Calculated properties

With optPBE-vdW, we obtain for MoTe2 in P21/m (+3.38% shear strain between [001] and [010]) an electronic density of states near the Fermi level (within about 0.4 eV) of 0.366 states/eV per atom. Calculations on Ta2MoRe in Fm-3m with PBEsol yield a C44 of 111.0 GPa, a Hill-averaged Poisson ratio of 0.303, a longitudinal sound speed in the polycrystalline material of 5.193 km/s, an aggregate shear-wave velocity VS of 2.761 km/s and a Debye temperature derived from elastic moduli of 363.6 K. With OFR2, we obtain for ScCuPb in P6_3mc an electronic density of states near the Fermi level (within about 0.2 eV) of 0.196 states/eV per atom. With HSE06, we obtain for Fe in R-3m a calculated band gap of 0.0 eV. Experimentally, Fe (Im-3m) has a band gap of 0 eV (a metal, no gap). Calculations on Co2PtTiSi2 in P-4m2 with PBEsol yield a lowest q = 0 optical phonon frequency ν_opt (minus sign if imaginary) of -68.59 cm-1. With MACE-MPA-0 (machine-learned potential), we obtain for Mg4IrPtIn2 in P-6m2 (remark: without LO-TO splitting) a highest optical phonon frequency at Γ of 292 cm-1. Calculations on Ru4CuAl5 in P4/mmm with PBEsol yield a cell volume per atom of 13 Å³/atom. With r2SCAN, we obtain for ordered Sn0.5Si0.5O2 in P312 ((0001) plane strained biaxially by +3%) an E_strain of 15.86 meV/atom and a direction-averaged in-plane stress σip (positive for tension) of 4.423 GPa. Calculations on MnIr3Al2 in P-3m1 (under an applied pressure of 20 GPa) with HSE06 yield a net magnetic moment μ of 0.7 μ_B/atom. With r2SCANh, we obtain for MgGa2SSe3 in P1 (ε = +2% along [001], all other strain components zero) a calculated smallest direct gap of 3.059 eV. Calculations on C4Br4S3 in P-1 with r2SCAN+D3(BJ) yield an electron effective mass m* of 1.50 m0. With TPSS, we obtain for RePd6Au2 in C2/m ((010) plane strained biaxially by +1%) an optical reflectivity at a wavelength of 589 nm of 68.91 %, a n(589 nm) of 2.830, an extinction coefficient at 589 nm of 4.662, a n(193 nm) of 1.102 and an extinction coefficient at 193 nm of 1.624.